DFT results

Formula & Symmetry & Case & Method & Remark & Computed band gap [eV] & observed \\
\hline
GaPSe3Te & P1 & - & DFT-HSE06 & - & 1.52 & - \\
K2TiH6 & P-62m & on the lattice of K2HfH6 & MS2 & - & 3.04 & - \\
NaBaAgVSe$_{4}$ & I-4, #82 & - & r²SCAN+rVV10 & - & 0.00 & - \\
SnSiGe$_{2}$ & P3m1, #156 & (0001) biaxial strain, ε = +1% & DFT-PBEsol & - & 0.00 & - \\
MgY3N & Pm-3m & +1.5% biaxial strain in the (001) plane & SCAN & - & 0.00 & - \\
LaPdInGa2 & #119 & lattice fixed to that of LaPdHgGa2 & BEEF-vdW & - & 0.00 & - \\
PdPt$_{3}$S$_{4}$ & C2/m, #12 & - & DFT-HSE06 & - & 0.00 & - \\
WP2 & C2/m & +3% uniaxial strain along [100] & HSEsol & - & 0.00 & unstrained WP2 (Cmc21): band gap 0 eV (a metal, no gap) \\
Ti$_{2}$Ni$_{2}$Cu$_{2}$InAl & P-4m2, #115 & in the unit cell of Ti$_{2}$Pt$_{2}$Cu$_{2}$InAl & DFT-HSE06 & - & 0.00 & - \\
Sn2PbGeSe2Te2 & Pm & -1.6% biaxial strain in the (001) plane & DFT-HSE06 & - & 0.25 & - \\
SnSi$_{7}$ & P3m1, #156 & -2.4% axial strain in the [1-100] direction & vdW-DF3-opt1 & - & 0.00 & - \\
CoAlO3 & R-3 & on the lattice of TiAlO3 & DFT-HSE06 & - & 4.06 & - \\
3R-tungsten disulfide & R3m, #160 & - & r²SCAN+D3(BJ) & - & 1.15 & optical gap 2.07 eV (3R) \\
Rh2NiAl & P4/mmm & - & DFT-HSE06 & - & 0.00 & - \\
Ba2P & Fm-3m & - & DFT-PBEsol & - & 0.00 & - \\
rhombohedral perovskite lanthanum gallate & - & - & DFT-HSE06 & - & 5.50 & LaGaO3 (Pnma): band gap 4.4 eV \\
B2 MnPd & Pm-3m & - & HISS & not the ground state & 0.00 & MnPd (P4/mmm): band gap 0 eV (metallic, no gap) \\
CdZn3Se2Te2 & Pm & -3.6% biaxial strain in the (010) plane, other dimensions held & DFT (LDA) & doubtful: the result may owe much to the strain of another method's geometry & 0.48 & - \\
YIn$_{2}$AlN$_{4}$ & Cmmm, #65 & in the unit cell of ScIn$_{2}$AlN$_{4}$ & HSE12s & - & 2.13 & - \\
CaZrB$_{4}$ & P6/mmm, #191 & - & HSEsol+SOC & - & 0.00 & - \\
MgCd$_{4}$Se$_{2}$Te$_{3}$ & R3m, #160 & at a pressure of 4 GPa & DFT-HSE06 & - & 1.34 & - \\
Mg$_{2}$SeTe & R-3m, #166 & (0001) biaxial strain, ε = -2.4% & WC & - & 0.35 & - \\
ZrIrGe & P-62m & - & DFT-HSE06 & - & 0.00 & ZrIrGe (Pnma): band gap 0 eV (a metal, no gap) \\
AuNiSb$_{2}$ & P-3m1, #164 & - & DFT-HSE06 & - & 0.00 & - \\
MgSc$_{2}$Zn & P4mm, #99 & - & DFT-HSE06 & - & 0.00 & - \\
CdHg3Te4 & R3m & at 0.5 GPa & DFT-HSE06 & - & 0.24 & - \\
InGa$_{3}$Te$_{2}$S$_{2}$ & P3m1, #156 & - & HSE06+D3(BJ) & - & 0.69 & - \\
zircon-type lutetium orthovanadate & I4$_{1}$/amd, #141 & +2% axial strain in the [110] direction & DD-RSH-CAM+SOC & - & 6.09 & unstrained LuVO4 (I41/amd): band gap 3.76 eV (optical absorption) \\
Ca$_{2}$ZnC$_{3}$N$_{6}$ & C2/m, #12 & at a pressure of 16 GPa & DFT-HSE06 & - & 5.00 & - \\
MgSiPAs & Cc, #9 & - & DFT-HSE06 & - & 1.89 & - \\
Mn$_{2}$CoGa & P4mm, #99 & - & PBEsol+DMFT & - & 0.00 & Mn2CoGa (F-43m): band gap 0 eV (metallic, no gap) \\
ScAs3Se6 & R3m & on the lattice of ScSb3Se6 & mBEEF & - & 0.49 & - \\